Computed values

compound; symmetry; measured; functional; result
α-sodium amide; -; volume = 11.79 Å³/atom (diffraction); r2SCAN; average volume per atom 11 Å3/atom
Cs2I6SnSr; P4/mmm, No. 123; -; HSE06; calculated minimum direct band gap 1.46 eV
TlCuTa2S4; R3m; -; r²SCAN+rVV10; "density 8.28 g/cc; crystal binding energy relative to isolated atoms 5.41 eV/atom; density of states at the Fermi energy 0.219 per eV per atom"
Li2GeO3; Imm2; Li2GeO3 (Cmc21): density = 3.49 g/cm³ (single crystal); r2SCAN; "density 3.57 g/cc; energy above the convex hull of competing phases 48 meV per atom; crystal binding energy relative to isolated atoms 4.68 eV/atom"